DFT results

trigonal ordered Ga0.5Al0.5Sb (P3m1); SevenNet-0 (machine-learned potential); atomic volume 30.2 Å^3/atom
cubic CoPt (Pm-3m); GGA-PBEsol; atomic volume 13.1 Å^3/atom [lab value: CoPt (P4/mmm): volume 13.34 Å³/atom (diffraction)]